Calculated properties

Y2CoSn8 in P4/mmm
functional: r2SCAN+rVV10
remark: without LO-TO splitting
highest zone-center phonon: 169 cm-1

TiSSe, sheet, +2% biaxial strain in its plane
functional: GFN1-xTB (tight binding)
lowest optical phonon at the zone centre (negative if imaginary): 155.3 cm⁻¹

GeSi3 in P-4m2, +2.4% biaxial strain in the (100) plane
functional: r²SCAN
lowest optical phonon at the zone centre (negative if imaginary): 138.8 cm⁻¹

CdZnGa4O8 in C2/m, +1% biaxial strain in the (001) plane, other dimensions held
functional: PBE+D3(BJ)
electron effective mass: 0.17 m_e

L21 TiFe$_2$Sn
functional: CHGNet 0.3.0 (machine-learned potential)
volume: 14 Å³/atom
experiment: volume = 13.96 Å³/atom (diffraction)

Ga$_5$P$_4$As in R3m
functional: GGA-PBEsol
lowest optical phonon at the zone centre (negative if imaginary): 50.83 cm⁻¹

AuAgHg2 in Pmm2, -1.5% biaxial strain in the (001) plane
functional: vdW-DF-cx
density of states at the Fermi level: 0.324 states/eV per atom

Tl$_2$FeF$_5$ (thallium iron fluoride) in C2/c
functional: PBE+U
lattice constant a: 12.05 Å
lattice constant b: 6.550 Å
lattice constant c: 8.078 Å
β of the conventional cell: 109.6 °

PtCuSn$_2$ intermetallic in Pnnm
functional: LDA
density of states within about 0.2 eV of the Fermi level: 0.385 states/eV per atom

AgNaO (silver sodium oxide) in P4/nmm
functional: MACE-MPA-0 (machine-learned potential)
lowest optical phonon at the zone centre (negative if imaginary): -116.3 cm⁻¹

ZrTiH$_2$ (zirconium titanium hydride) in Pmmm, uniaxial [010] strain of +1%
functional: RPBE
density of states within about 0.2 eV of the Fermi level: 0.605 states/eV per atom
mean Fermi velocity: 2.755 10⁵ m/s
energy relative to the unstrained cell: 0.491 meV/atom
uniaxial stress, positive in tension: 1.149 GPa

Mg$_2$Sn$_2$STe$_3$ in Pmmm
functional: GGA-PBEsol
volume: 27 Å³/atom